Simulation summary

| Compound | Symmetry | measured | Theory | Volume per atom [Å³ per atom] |
|---|---|---|---|---|
| Cu2NiSn | R3m | Cu2NiSn (Fm-3m): volume 13.26 Å³/atom (diffraction) | PBEsol | 13.3 |
| RbSrRhF6 | F-43m | - | PBEsol | 14.4 |